DFT results

hexagonal RuHfGe (P-6m2, hexagonal), on the lattice of NbRuGe by revTPSS => D(E) averaged from about 0.2 eV below to about 0.2 eV above E_F 0.737 states/eV per atom, average v_F 4.425 10⁵ m/s
monoclinic Zn5MgSTe3Se2 (Pm, monoclinic) by PBEsol => hole effective mass m_h* harmonically averaged over directions 0.233 m0
AsVO4 (I41/a) by PBEsol => median optical transition energy 3.937 eV
VFeCoGa (F-43m), -0.8% uniaxial strain along [001] by WC => D(E) averaged from about 0.2 eV below to about 0.2 eV above E_F 0.803 states/eV per atom, average v_F 1.481 10⁵ m/s, degree of spin polarisation around E_F 82.70 %, maximum site-projected spin moment 0.553 μB
rhombohedral dimanganese trisulfide (Mn2S3) (R-3c, rhombohedral) by HSE12 => maximum site-projected spin moment 3.646 μB
cubic TcCaF6 (Fm-3m, cubic) by GAM (remark: doubtful: the average over energy may be far from the value at the Fermi level itself, and can even change the other way) => D(E) averaged from about 0.2 eV below to about 0.2 eV above E_F 1.948 states/eV per atom
TaNbS8 (P422) by PET-OMat-S (machine-learned potential) => VRH shear modulus G 51.69 GPa, VRH-averaged elastic modulus E 121.8 GPa, C11 152.0 GPa, C12 25.66 GPa, C13 17.65 GPa, C33 142.7 GPa
Lu3PbC (Pm-3m) by HSE06 => D(E) averaged from about 0.2 eV below to about 0.2 eV above E_F 0.347 states/eV per atom
WCl3Br (C2/m), at 1.5 GPa by r²SCAN+D3(BJ) => atomic volume 22.9 A^3/atom
1T-niobium(IV) sulfide (P-3m1, trigonal), -1% uniaxial strain along [0001] by rev-vdW-DF2 => D(E) averaged from about 0.2 eV below to about 0.2 eV above E_F 0.579 states/eV per atom, average v_F 4.585 10⁵ m/s, E(ε) − E(0) 0.522 meV per atom, uniaxial normal stress (compression negative) -0.599 GPa
hexagonal ordered YAs0.5Sb0.5 (P63/mmc, hexagonal) by HSE06 => D(E) averaged from about 0.4 eV below to about 0.4 eV above E_F 0.118 states/eV per atom
hexagonal Pd2Ge (P63/mmc, hexagonal) by r2SCAN => atomic volume 15.0 A^3/atom
zinc-blende AlAs (F-43m) by PBEsol (remark: without LO-TO splitting) => highest phonon wavenumber at q = 0 (without LO–TO splitting) 353 cm-1 [lab value: highest zone-centre phonon 363 cm⁻¹ (zinc blende, Raman)]
trigonal Al3As2Sb (P31m, trigonal), on the lattice of Ga3As2Sb by r2SCAN => average nearest-neighbour interatomic distance 2.483 Å, mean Al-site bond distance (CN = 4) 2.525 Å
trigonal Cu2PbSrAs2 (P-3m1, trigonal) by PET-MAD-S 1.6 (machine-learned potential) => VRH shear modulus G 31.24 GPa, VRH-averaged elastic modulus E 79.90 GPa, C11 123.9 GPa, C12 45.72 GPa, C13 36.99 GPa, C33 74.45 GPa
C8H4As2 (P21/c) by LDA (remark: doubtful) => D(E) averaged from about 0.4 eV below to about 0.4 eV above E_F 0.032 states/eV per atom
orthorhombic AgPSe (Pnma, orthorhombic) by PBEsol => atomic volume 22.0 A^3/atom
monoclinic SnBa2Se2S2 (P21/m, monoclinic) by HSE06 => calculated band-gap energy 2.81 eV
orthorhombic tridymite (silicon(IV) oxide) (C2221, orthorhombic), +5.4% shear strain between [001] and [100] by r2SCAN => average electron effective mass 0.55 m0 [lab value: SiO2 (amorphous): electron mass 0.5 m_e (film, tunnelling effective mass, thermally grown thin oxide, Fowler-Nordheim tunnelling)]
hexagonal NaKRbP (P63mc, hexagonal) by LDA => θ_D^el 231.0 K
Al2B2PAs3 (Cm) by r2SCAN => formation energy from the elements -0.18 eV per atom
cubic Co4RuZr (F-43m, cubic), +2% biaxial strain in the (001) plane, other dimensions held by PBEsol => calculated band-gap energy 0.00 eV
monoclinic AlLaPAs (Cm, monoclinic) by r2SCAN => hole effective mass m_h* harmonically averaged over directions 0.638 m0, median optical transition energy 3.612 eV
cubic barium vanadium trisulfide (BaVS3) (Pm-3m, cubic) by PBEsol => calculated band-gap energy 0.00 eV
cubic AlHf3 (Pm-3n, cubic) by HISS => bulk modulus 109 GPa
rhombohedral ordered K0.5Na0.5Sr0.5Ca0.5I3 (R3, rhombohedral) by PBEsol => formation energy from the elements -1.72 eV per atom
rhombohedral AuPrO3 (R-3c, rhombohedral) by PBEsol => D(E) averaged from about 0.2 eV below to about 0.2 eV above E_F 1.476 states/eV per atom, degree of spin polarisation around E_F 80.01 %, maximum site-projected spin moment 1.705 μB
CaMg5As4 (P-3m1), -1% biaxial strain in the (0001) plane by HSE06 => calculated band-gap energy 1.76 eV
MnGe2SSe2 (Imm2) by optB88-vdW => net spin moment 0.83 μB per atom
orthorhombic Ag3Co3Ru2 (Pmm2, orthorhombic) by PBEsol => net spin moment 1.00 μB per atom
wolframite-type magnesium wolframate (P2/c, monoclinic), +1% biaxial strain in the (001) plane, other dimensions held by PBEsol => E(ε) − E(0) 1.804 meV per atom, average in-plane normal stress (+ tensile, − compressive) 3.057 GPa
tetragonal Sn2Ag2La (I4/mmm, tetragonal) by r2SCAN => atomic volume 24.7 A^3/atom